* rock-salt GaN (Fm-3m): a calculation of effective masses (r2SCAN on HSE06's structure, without spin-orbit coupling) hole mass in the lightest direction 0.63 mₑ, hole mass in the heaviest direction 0.63 mₑ, holes' distance to the next band at their edge 2.30 eV, electrons' least distance to the next band, among the states near their edge 5.00 eV, holes' least distance to the next band, among the states near their edge 0.95 eV; vs lab value: GaN (P63mc): hole mass 0.6 m_e (300 K)
* HMo2NaP4 (P21/m): r2SCAN+rVV10 volume 15.4 Å³ per atom
* BeLi2S4Si (I-4): time-dependent r2SCAN main peak of electron energy loss by TDDFT 19.3 eV
* PRhS (P213): a calculation of effective masses (r2SCAN on HSE06's structure, without spin-orbit coupling) distance from the holes' edge to the other spin's 0.00 eV
* RuBe2Al (Fm-3m): DFT-PBEsol volume 10.7 Å³ per atom
* rhombohedral LaOF (R-3m): DFT-r2SCAN formation energy -4.16 eV per atom; vs lab value: formation enthalpy -1211 kJ/mol, or -4.184 eV/atom (powder, 298 K, oxide melt drop solution calorimetry)
* AlPt2Zr (P63/mmc): PBEsol with the coupling to phonons Sommerfeld coefficient γ 8.28 mJ/(mol K²)
* zirconyl sulfate (P4/nmm): DFT-r2SCAN electronic permittivity 3.45, lowest optical vibration at Γ 16 cm⁻¹, highest vibration at Γ, with the longitudinal shift 1265 cm⁻¹, mean frequency of the polar vibrations 130 cm⁻¹
* AgLiSn2Te3 (R3m): r2SCAN+rVV10 lowest optical vibration at Γ 35 cm⁻¹, highest vibration at Γ, with the longitudinal shift 310 cm⁻¹
* BaCa3O12Zr4 (R-3): DFT-r2SCAN calculated least direct gap 4.32 eV
* CaCo2Ga9 (P6/mmm): DFT-r2SCAN density 6.50 g/cm³, energy above competing phases 14 meV/atom, cohesive energy 3.37 eV/atom, states at Fermi level 0.15 per eV per atom
* Be2F8Zr (I-4): DFT-r2SCAN density 3.81 g/cm³, cohesive energy 5.52 eV/atom